- Ag2Se (Pn-3m): HSE06 hybrid DFT calculated smallest direct gap 2.668 eV; vs experimental value: Ag2Se (P212121): band gap = 0.07 eV (approximate)
- GaAlN2 (Pm): r2SCAN meta-GGA calculated smallest direct gap 3.418 eV
- Ge3Si (P3m1, trigonal): RPBE+D3 calculated smallest direct gap 0.229 eV
- In4Ga3AlN8 (indium gallium aluminum nitride) (P-4, tetragonal), +1% biaxial strain parallel to (001): DFT (PBEsol) calculated smallest direct gap 0.575 eV
- CaMg2PBi (P3m1, trigonal): GW (G0W0@PBE) calculated smallest direct gap 1.273 eV
- GaAs (gallium arsenide), ε_[110] = +3%, uniaxial: HSE06 hybrid DFT calculated smallest direct gap 0.785 eV; vs experimental value: unstrained GaAs (cubic, F-43m): band gap = 1.42 eV (direct)
- antifluorite Li2Te (Fm-3m), at 2 GPa: HSE06@PBE calculated smallest direct gap 4.322 eV
- PbCdS2 (lead cadmium sulfide) (Cm, monoclinic), ε_[001] = -0.75%, uniaxial: DFT (PBE) calculated smallest direct gap 1.423 eV
- MgZnO2 (magnesium zinc oxide) (Cm, monoclinic), at 12 GPa: mBJ calculated smallest direct gap 3.980 eV; vs experimental value: MgZnO2 (alloy, P63mc): band gap = 4.5 eV (film)
- Pb3SeTe2 (P-6m2, hexagonal): DFT-LDA calculated smallest direct gap 0.527 eV
- Ge6STe5 (P1, triclinic), +1% biaxial strain parallel to (001): PW91 calculated smallest direct gap 0.622 eV
- Hf2GeSiO8 (I-4m2, tetragonal): RPBE calculated smallest direct gap 5.123 eV
- La2ZnHfO6 (Fm-3m), on the lattice of La2ZnTiO6: DFT-LDA calculated smallest direct gap 2.143 eV
- HfZrO4 (hafnium zirconium oxide) (P2_1/m, monoclinic), (010) in-plane biaxial strain of -1.5%, no out-of-plane cell relaxation: HSE06@PBE calculated smallest direct gap 6.329 eV
- zincblende AlP (F-43m, cubic): PBE+D3 calculated smallest direct gap 3.400 eV; vs experimental value: smallest direct gap = 3.6 eV (cubic, 4.2 K, at Γ point)
- GaPO4 (I-4, tetragonal), ε_[110] = +1.2%, uniaxial: HSE06@PBE calculated smallest direct gap 7.011 eV; vs experimental value: unstrained GaPO4 (P3121): band gap = 7.1 eV
- Zn5Se2Te3 (I-4m2, tetragonal): PBE0 calculated smallest direct gap 2.436 eV
- CdHg2S3 (cadmium mercury sulfide) (C2, monoclinic): PBE0@PBE calculated smallest direct gap 2.803 eV
- SnMgO2 (P4mm): PBE+D3 calculated smallest direct gap 2.042 eV
- WS2, sheet, +3% biaxial strain in its plane: LDA (VWN)+SOC calculated smallest direct gap 1.278 eV
- Cd2PI (R3m, rhombohedral): PBE0 calculated smallest direct gap 1.466 eV
- HfTiO4 (hafnium titanium oxide) (P-4m2, tetragonal): DFT (PBE) calculated smallest direct gap 2.486 eV
- MgCd2HgTe4 (magnesium cadmium mercury telluride) (Pm, monoclinic): HSE06@PBE calculated smallest direct gap 1.395 eV
- Ga2O3 (gallium oxide) (R-3, rhombohedral), +2.4% [0001] uniaxial strain, lateral dimensions fixed: DFT (PBE) calculated smallest direct gap 2.693 eV; vs experimental value: unstrained Ga2O3 (β, C2/m): smallest direct gap = 4.9 eV (ARPES)